Formula & Symmetry & Case & Theory & Remark & Result & experiment \\
\hline
ScAlO₃ & R3, No. 146 & R3-ordered, unlike-pair fraction 50% & DFT (PBE) & doubtful & hole mass (harmonic mean over directions) 1.443 m_e & - \\
LaScTa₂Se₈ & Cm, No. 8 & - & DFT (PBE) & - & computed band gap 0.56 eV & - \\
Ba₂SrCaTi₄O₁₂ & I4/mmm, No. 139 & - & DFT-LDA & - & volume 11.7 Å³ per atom & - \\
monoclinic Ga2S3 & Cc & - & DFT-LDA & - & volume 20.5 Å³ per atom & volume 21.34 Å³/atom (294 K, diffraction) \\
Ir₇Ni & C2/m, No. 12 & - & DFT (PBEsol) & - & computed band gap 0.00 eV & - \\
YVCoAu & Amm2, No. 38 & 5 GPa & DFT (PBEsol) & - & density of states within about 0.2 eV of the Fermi level 0.692 states/eV per atom; mean Fermi velocity 2.269 10⁵ m/s & - \\
AlBNAs & P3m1, No. 156 & - & DFT (r2SCAN) & - & density of states within about 0.2 eV of the Fermi level 0.134 states/eV per atom & - \\
NbTi₃O₈ & R3̄m, No. 166 & 2.5 GPa & DFT (PBEsol) & - & magnetic moment 0.08 μB per atom & - \\
face-centered cubic La & - & - & PET-OMat-S (machine-learned potential) & - & shear modulus (Hill average) 11.04 GPa; Young's modulus (Hill average) 28.25 GPa; energy relative to the hcp structure -37.95 meV/atom; Poisson's ratio (Hill average) 0.280; longitudinal speed of sound in a polycrystal 2.394 km/s; transverse speed of sound in a polycrystal 1.324 km/s & Poisson's ratio 0.28 (fcc, polycrystal, derived from measured elastic moduli); La (P63/mmc): transverse speed of sound 1.5 km/s; La (dhcp, P63/mmc): shear modulus 14.3 GPa (300 K), Young's modulus 36.6 GPa (300 K); La (hexagonal, P63/mmc): longitudinal speed of sound 2770 m/s (293 K) \\
LiAg3 & P63/mmc & +3% biaxial strain in the (0001) plane & PET-OMat-S (machine-learned potential) & - & volume 17.7 Å³ per atom & - \\
K₂NiO₂ & I4/mmm, No. 139 & -3.6% isotropic strain within the (001) plane & SevenNet-l3i5 (machine-learned potential) & without LO-TO splitting & highest zone-center phonon 825 cm⁻¹ & - \\
rock-salt NbC & Fm-3m & at 4.5 GPa & DFT (PBEsol) & - & density of states within about 0.2 eV of the Fermi level 0.354 states/eV per atom; mean Fermi velocity 8.299 10⁵ m/s & - \\
Cr₂Se₃ & R3̄, No. 148 & - & hybrid DFT (HSE06) & - & magnetic moment 0.00 μB per atom & - \\
Hf₃NbO₈ & Pmm2, No. 25 & -2.25% axial strain along [001] at fixed cross-section & optB88-vdW & doubtful & density of states within about 0.4 eV of the Fermi level 0.307 states/eV per atom & - \\
Ir4GeSi3 & Pm & - & LAK & doubtful: it includes the strain energy of another functional's geometry & formation energy -0.60 eV per atom & - \\
V₂TaMoP₄ & P6̄m2, No. 187 & -1% isotropic strain within the (0001) plane & PET-MAD-S 1.6 (machine-learned potential) & - & volume 14.0 Å³ per atom & - \\